Computed values

Compound	Symmetry	Case	Theory	Remark	Electron band mass [mₑ]	experiment
Li2TaNbO6	R3	+1.6% biaxial strain in the (0001) plane, other dimensions held	LDA	-	1.11	-
AuKS5	Ibam	+1.2% shear strain between [010] and [001]	PBE	doubtful: the differences between the cells may be largely numerical noise or rounding	0.93	-
Ta2Sn2Pb4O13	Imm2	-	optB88-vdW	-	0.36	-
AlInCu2O4	P-31m	-	PBE	-	0.53	-
SnTeO4	Pnma	-	r2SCAN+rVV10	-	1.02	-
hexagonal CdTe	-	-	PBE	-	0.06	CdTe (F-43m): electron mass 0.096 m_e (298 K, density-of-states)
ZrFe2CaO6	R3	-	PBE	doubtful	3.94	-
Al8AsPSb6	Amm2	+1.8% shear strain between [001] and [100]	mBJ	-	0.27	-
YGa2AlN4	P3m1	-	PBE	-	0.23	-
GaInP2	R3m	-2% biaxial strain in the (0001) plane	PBE	-	0.07	GaInP2 (alloy, F-43m): electron mass 0.092 m_e (film, optically detected cyclotron resonance)
BiNbLi2O6	R3	-1% uniaxial strain along [0001]	PBE	-	0.64	-
AlGaIn2O6	P-6m2	-	r2SCAN	-	0.26	-
GaSc3Y3N7	R3m	-	SCAN	-	0.32	-
In2MgSiO6	I4/m	-	r2SCAN	-	0.26	-
BiHfSrKO6	F-43m	+0.75% biaxial strain in the (001) plane	PBEsol	doubtful	0.36	-
HgClI	P-4m2	-	PBE+D3(BJ)	-	0.19	-
Mg2GeSiO6	R3	-	PBEsol	-	0.40	-
Zn2MgO3	Cm	+2% uniaxial strain along [010]	revPBE	-	0.23	-
TiZrSr2O6	P4/mcc	-	LAK	doubtful	0.90	-
Bi4S3Te3	-	sheet, +1.6% biaxial strain in its plane	PBEsol	-	0.12	-
Ta2O5	Cmmm	+0.8% uniaxial strain along [100]	r2SCAN	doubtful	0.43	-
Al2PAs	R3m	-	PBEsol	-	0.31	-
ScAgO2	P3m1	-	PBE	-	0.47	-
TaLa2SbO8	Cm	+2% biaxial strain in the (010) plane	PBEsol	-	1.41	-